Calculated properties

HSE06 hybrid DFT gives ScSe2Tl in P63/mmc a calculated VBM–CBM gap of 1.18 eV.

LAK gives rhombohedral BaO3Ti (-2.4% uniaxial strain along [1-100], other dimensions held) a calculated VBM–CBM gap of 2.70 eV. When unstrained BaO3Ti (P4mm) is measured, the band gap is 3.23 eV.

DFT-LDA predicts that Ag4Au3 in Immm (+3.6% uniaxial strain along [010], other dimensions held) has a calculated VBM–CBM gap of 0.00 eV.

rev-vdW-DF2 gives Br2IK in P63/mmc a calculated VBM–CBM gap of 1.49 eV.

r2SCAN meta-GGA gives CaRuAl2 in P4/mmm (on the lattice of CaRuGa2) a calculated VBM–CBM gap of 0.00 eV.

HSE06 hybrid DFT gives Al3As2GaP2 in R3m (on the lattice of GaAl3P2Sb2) a calculated VBM–CBM gap of 1.60 eV.

DFT-LDA gives ZrTiGe2O8 in Immm (at 2.5 GPa) a calculated VBM–CBM gap of 1.36 eV.

vdW-DF2 gives ZnAs2Te in R3m (remark: doubtful: the gap is so narrow that the bands may be crossed or inverted) a calculated VBM–CBM gap of 0.13 eV.

HSE06 hybrid DFT predicts that HfNb2P6Sc3 in C2/m has a calculated VBM–CBM gap of 0.00 eV.

DFT-LDA predicts that Au2HPS4 in P1 (on the lattice of Ag2HPS4) has a calculated VBM–CBM gap of 1.21 eV.

HSE06 hybrid DFT predicts that PSi2Ti6 in P-62m (on the lattice of Ti6Ga2P) has a calculated VBM–CBM gap of 0.00 eV.

HSE06 hybrid DFT predicts that B2CaRu3 in P6/mmm has a calculated VBM–CBM gap of 0.00 eV.

SCAN+rVV10 predicts that Cu3La2Zn in Pmm2 has a calculated VBM–CBM gap of 0.00 eV.

HISS predicts that As2CaP2Pd2 in Immm has a calculated VBM–CBM gap of 0.00 eV.

AM05 gives HfMoN2 in Pnnm a calculated VBM–CBM gap of 0.00 eV.

r2SCAN meta-GGA predicts that BeMg3SeTe3 in Cm has a calculated VBM–CBM gap of 2.64 eV.

WC predicts that CsMgAgTe2 in Cmme has a calculated VBM–CBM gap of 2.22 eV.

optB86b-vdW gives MgCdF4 in I41md a calculated VBM–CBM gap of 4.12 eV.

DFT (PBEsol) gives CHfNbSn in P-6m2 (on the lattice of VNbCSn) a calculated VBM–CBM gap of 0.00 eV.

M06 predicts that akimotoite (MgSiO3) in R-3 (+1.5% uniaxial strain along [1-100]) has a calculated VBM–CBM gap of 9.03 eV. In experiments on unstrained MgSiO3 (enstatite, Pbca), the band gap is 8.8 eV (300 K, normal-incidence specular reflectance).

optB88-vdW gives Ta3AlC2 in P63/mmc (+0.5% uniaxial strain along [0001]) a calculated VBM–CBM gap of 0.00 eV.

r2SCAN+D3(BJ) gives 4H-S2Sn in P63mc (+3.38% shear strain between [1-100] and [0001]) a calculated VBM–CBM gap of 1.58 eV. When unstrained S2Sn (4-layer polytype, P63mc) is measured, the band gap is 2.22 eV (optical absorption).

HSEsol predicts that AlN4Sc2Y in Pmmm has a calculated VBM–CBM gap of 1.13 eV.

GW (G₀W₀@HSE06) predicts that BrTeY in Pmmn has a calculated VBM–CBM gap of 2.61 eV.

LDA (VWN) gives SiW2 in I4/mcm a calculated VBM–CBM gap of 0.00 eV.

HISS gives Au2AgAl in P4/mmm a calculated VBM–CBM gap of 0.00 eV.

HSE06 hybrid DFT gives NiPZr2 in Amm2 a calculated VBM–CBM gap of 0.00 eV.

HSE06 hybrid DFT predicts that AlGa2InP4 in P-42m has a calculated VBM–CBM gap of 2.23 eV.

r2SCAN meta-GGA gives NSnZr2 in R3m (on the lattice of Ti2SnN) a calculated VBM–CBM gap of 0.00 eV.

HISS gives LaCeIr2Ga6 in Amm2 (+2% biaxial strain in the (001) plane) a calculated VBM–CBM gap of 0.00 eV.

r2SCAN meta-GGA predicts that SZn in P3m1 (-1% biaxial strain in the (10-10) plane) has a calculated VBM–CBM gap of 2.77 eV. Experiment gives unstrained SZn (β, F-43m) a band gap of 3.6 eV (0 K).

GW (G₀W₀@PBEsol) predicts that RbSi in P-62m has a calculated VBM–CBM gap of 2.44 eV.